L12 Pt3Ag (Pm-3m) by PBEsol => DOS within ~0.2 eV of EF 0.874 states/eV per atom, arithmetic mean of the Voigt and Reuss shear moduli 74.86 GPa, modulus of elasticity (Hill average) 203.5 GPa, elastic stiffness coefficient c11 307.3 GPa, elastic stiffness coefficient c12 208.3 GPa, elastic stiffness coefficient c44 98.84 GPa
tetragonal ZrWMnOs (I-4m2, tetragonal) by PET-OMat-S (machine-learned potential) => formation energy from the elements -0.1 eV/atom
tetragonal YAlGa2N4 (I-4, tetragonal), uniaxial ε_[001] = +1.6%, ε⊥ = 0 by mBJ => conduction-band effective mass 0.32 m_e
trigonal PbZnSe2 (P3m1, trigonal) by rev-vdW-DF2 => unit cell dimension a 4.029 Å, c 14.97 Å, ρ_calc 6.793 g/cc, mean NN distance 2.633 Å
body-centered cubic Ti by GFN1-xTB (tight binding) => total energy relative to the hexagonal close-packed (A3) phase 131.9 meV atom⁻¹
orthorhombic MoTeO6 (Pmn21, orthorhombic) by rev-vdW-DF2 => unit cell dimension a 3.780 Å, unit cell dimension b 13.55 Å, c 3.809 Å, ρ_calc 5.440 g/cc, mean NN distance 1.844 Å
cubic AsTe (Fm-3m, cubic) by rev-vdW-DF2 (remark: without LO-TO splitting) => highest phonon wavenumber at q = 0 (without LO–TO splitting) 134 cm-1
cubic SrTiO3 (Pm-3m, cubic), (001) plane strained biaxially by -1% by LDA => frequency of the lowest Γ-point optical mode (negative values denote imaginary frequencies) -76.98 cm-1, ⟨ε∞⟩ 6.346; vs observed: unstrained SrTiO3 (cubic perovskite, Pm-3m): electronic permittivity = 5.1 (single crystal, ellipsometry)
trigonal SiGe (P3m1, trigonal) by GFN1-xTB (tight binding) => cell volume per atom 23 Å^3/atom
rhombohedral In2Al3N5 (R3m, rhombohedral), (0001) plane strained biaxially by +1% by PBEsol => hole effective mass mh* harmonically averaged over directions 0.522 m_e, energy difference ΔE with respect to the unstrained lattice 2.575 meV atom⁻¹, average of the two in-plane principal stresses (tension taken as positive) 3.438 GPa
rhombohedral GeSnN2 (R-3m, rhombohedral) by LDA => cell volume per atom 12 Å^3/atom
Pb2ZrSnO6 (Pmm2) by AM05 (remark: doubtful: it includes the strain energy of another functional's geometry) => ΔE relative to the Imm2 configuration 7.410 meV atom⁻¹